{"formula": "CuO8V3Y", "sg": "P3m1", "xc": "PBE+U", "average volume per atom [A^3/atom]": 11.8}
{"formula": "GeHfN8Si2Sn2", "sg": "Pm", "case": "(001) plane strained biaxially by +0.8%", "xc": "PET-OMAD-S (machine-learned potential)", "average volume per atom [A^3/atom]": 13.7}
{"formula": "PtS5SeSn2", "sg": "P3m1", "case": "under uniaxial strain of -0.5% in the [0001] direction", "xc": "PBE+D3(BJ)", "average volume per atom [A^3/atom]": 21.1}
{"formula": "FScTe3Zn2", "sg": "P-6m2", "xc": "PBEsol", "average volume per atom [A^3/atom]": 20.6}
{"formula": "HfPtSi2", "sg": "Pmn21", "case": "-1.5% biaxial strain in the (100) plane", "xc": "PET-OMat-S (machine-learned potential)", "average volume per atom [A^3/atom]": 15.5}
{"formula": "FeNi2O6Te", "sg": "R3", "xc": "PBE", "remark": "not the ground state", "average volume per atom [A^3/atom]": 11.0}
{"formula": "N3NbTa2", "sg": "P-6", "xc": "PBEsol", "average volume per atom [A^3/atom]": 11.2}
{"formula": "O2Ti", "sg": "P6222", "case": "(10-10) plane strained biaxially by +2%", "xc": "Buckingham (force field)", "average volume per atom [A^3/atom]": 21.6, "lab value": "unstrained O2Ti (P42/mnm): volume 10.39 Å³/atom (300 K, diffraction)"}
{"formula": "AlGa2N3", "sg": "P3m1", "case": "under uniaxial strain of +0.8% in the [0001] direction", "xc": "PBEsol", "average volume per atom [A^3/atom]": 11.1}
{"formula": "HfVO4", "sg": "P-421m", "case": "spins ferromagnetic", "xc": "PBEsol", "average volume per atom [A^3/atom]": 11.0}
{"formula": "zinc-blende PSc", "xc": "PBE", "average volume per atom [A^3/atom]": 26.0, "lab value": "PSc (Fm-3m): volume 18.74 Å³/atom (diffraction)"}
{"formula": "Fe4Ni", "sg": "Fmmm", "case": "+2% biaxial strain in the (001) plane", "xc": "EAM (force field)", "average volume per atom [A^3/atom]": 11.8}
{"formula": "zinc-blende SiGe", "sg": "F-43m", "xc": "r2SCAN", "average volume per atom [A^3/atom]": 21.5}
{"formula": "Nb3S8Ti", "sg": "C2/m", "xc": "PBE", "average volume per atom [A^3/atom]": 20.3}
{"formula": "polar orthorhombic HfO2", "sg": "Pca21", "xc": "PET-OMAD-S (machine-learned potential)", "average volume per atom [A^3/atom]": 10.9, "lab value": "HfO2 (P21/c): volume 11.53 Å³/atom (diffraction)"}
{"formula": "Ir3LaSi2", "sg": "P6/mmm", "case": "P = 7.5 GPa", "xc": "PBEsol", "average volume per atom [A^3/atom]": 16.0}
{"formula": "HgI4Pb", "sg": "R-3m", "xc": "PBE+D3(BJ)", "average volume per atom [A^3/atom]": 38.7}
{"formula": "MnFe2", "sg": "P-3m1", "xc": "PET-OMat-S (machine-learned potential)", "average volume per atom [A^3/atom]": 11.2}
{"formula": "ordered Hg0.5Zn0.5Se", "sg": "P3m1", "case": "under uniaxial strain of -2.4% in the [1-100] direction", "xc": "PW91", "average volume per atom [A^3/atom]": 27.2}
{"formula": "delta-AlHO2", "sg": "Pmn21", "case": "P = 5 GPa", "xc": "SCAN", "average volume per atom [A^3/atom]": 6.8, "lab value": "AlHO2 (Pmn21) at ambient pressure: volume 7.05 Å³/atom (diffraction)"}
{"formula": "HfSe2SnTe2", "sg": "C2", "xc": "r2SCAN", "average volume per atom [A^3/atom]": 36.8}
{"formula": "TlI", "sg": "Cmcm", "xc": "rev-vdW-DF2", "average volume per atom [A^3/atom]": 39.1, "lab value": "volume 38.86 Å³/atom (diffraction)"}
{"formula": "Ge2BiSb3Te8", "sg": "Cm", "case": "at 2 GPa", "xc": "MACE-MPA-0 (machine-learned potential)", "average volume per atom [A^3/atom]": 29.5}
{"formula": "bcc Ta", "case": "(001) plane strained biaxially by -1%", "xc": "spline MEAM (force field)", "average volume per atom [A^3/atom]": 18.2, "lab value": "unstrained Ta (Im-3m): volume 18.01 Å³/atom (diffraction)"}
{"formula": "D022 Al3Nb", "case": "P = 1.5 GPa", "xc": "r2SCAN", "average volume per atom [A^3/atom]": 15.6}
{"formula": "Al5NP4", "sg": "Imm2", "case": "-1.6% uniaxial strain along [010]", "xc": "GFN1-xTB (tight binding)", "average volume per atom [A^3/atom]": 19.4}
{"formula": "HfMoN3Zr", "sg": "Imm2", "xc": "PBE", "average volume per atom [A^3/atom]": 12.0}
{"formula": "Pb2SeSnTe2", "sg": "P-3m1", "xc": "PBEsol", "average volume per atom [A^3/atom]": 30.9}
{"formula": "Ag2Cu3NiSn2", "sg": "Pm", "case": "(100) plane strained biaxially by +1.5%", "xc": "PET-OMat-S (machine-learned potential)", "average volume per atom [A^3/atom]": 16.0}
{"formula": "KBiRu2O6", "sg": "Imm2", "case": "-3% uniaxial strain along [001]", "xc": "SevenNet-l3i5 (machine-learned potential)", "average volume per atom [A^3/atom]": 12.5}
{"formula": "SnTe", "sg": "P63/mmc", "case": "started as NiAs type", "xc": "PBEsol", "average volume per atom [A^3/atom]": 31.5, "lab value": "SnTe (Fm-3m): volume 31.45 Å³/atom (diffraction)"}
{"formula": "ordered Ge0.75Si1.25C", "sg": "P3m1", "xc": "PBE", "average volume per atom [A^3/atom]": 15.0}